At the HSE06 level, Ba2Se4Zr (P4_2/ncm) shows a computed VBM–CBM gap of 1.19 eV. At the r2SCAN level, the (11-20) surface plane of LiNi2Sn2 (P-3m1) shows a r2SCAN molecular adsorption energy of H2O of -0.73 eV. According to r2SCAN+rVV10, Sn9Te8 (P4/m) has an elastic shear modulus of 11 GPa and an elastic modulus of 28 GPa. According to r2SCAN, RbLi6(BO3)2F (Pnma) has a mean atomic volume of 10.7 A^3/atom. As measured, it has a volume of 10.66 Å³/atom (296 K, diffraction). At the HSEsol level, Cs4CuGe2InS8 (C2) shows a computed VBM–CBM gap of 3.35 eV. At the r2SCAN level, Ge2KNaO3 (R32) shows a total magnetic moment per atom of 0.00 Bohr magnetons per atom. According to r2SCAN, the (110) surface of Sc6Pd16Ge7 (Fm-3m) has a γ_surf of 1.34 J m⁻². At the r2SCAN level, Al2Se3 (Imm2) shows an elastic shear modulus of 21 GPa and an elastic modulus of 53 GPa. At the r2SCAN level, the (100) surface plane of tetragonal triiron boride (I-4) shows a work function Φ of 4.26 eV. According to r2SCAN, Ca3O12SrZr4 (R3) has a crystal density of 4.72 g/cm3, an energy relative to competing phases of 18 meV/atom and a cohesive energy of 6.82 eV/atom. According to r2SCAN+rVV10, B36N36Ni (C2/m) has a crystal density of 2.40 g/cm3, an energy relative to competing phases of 37 meV/atom and a cohesive energy of 6.89 eV/atom. At the r2SCAN level, the (0001) surface plane of Mo3O8Zr (P-3m1) shows a γ_surf of 1.51 J m⁻². According to r2SCAN+rVV10, Br19Cs18 (P2/m) has a computed VBM–CBM gap of 2.49 eV. At the r2SCAN level, Fe7Pd3 (P4/mmm) shows a largest local moment of 3.22 μB, a magnetization of 1.93 T, a magnitude of the spin polarization at the Fermi level of 69 % and an energy of the lowest non-ferromagnetic order relative to the ferromagnetic state of 4 meV per magnetic atom. According to DD-r2SCANH with spin-orbit coupling, Cd7STe6 (R3m) has a difference between the lowest direct and fundamental band gaps (E_dir − Eg) in DD-r2SCANH of 0.00 eV. According to r2SCAN+rVV10, titanium nitrate (P2_1/c) has a crystal density of 2.37 g/cm3, an energy relative to competing phases of -38 meV/atom and a cohesive energy of 4.24 eV/atom. As measured, it has a density of 2.16 g/cm³.